Computed values

We ran WC on a (110) slab of molybdenum (6.6 Å film) and found that its work function Φ is 4.8 eV. Experimentally, it has a work function of 4.95 eV ((110) face). We ran r2SCAN on a (010) slab of MgZnO<sub>2</sub> (C2/m, monoclinic) (6.0 Å film) and found that its VBM depth below vacuum is 5.1 eV. We ran PET-MAD-S 1.6 (machine-learned potential) on a (11-20) slab of CuPt-ordered Ga<sub>2</sub>PAs (R3m, rhombohedral) (6.0 Å film) and found that its specific surface energy is 0.8 J/m^2. We ran HSE06 on the Ti<sub>Bi</sub> defect in a sheet of BiSbSe<sub>3</sub> (1 in 4) (remark: doubtful: the run may have ended in a false, metastable or unconverged electronic or spin state) and found that its conduction band minimum below the vacuum level is 4.6 eV.